Benchmark for Li2TiSiO5 (P4/nmm)

Lattice constant a
- measured: 6.438 Å (X-ray powder diffraction)
- calculated, PBEsol: 6.434 Å

Lattice constant c
- measured: 4.4 Å (X-ray powder diffraction)
- calculated, PBEsol: 4.388 Å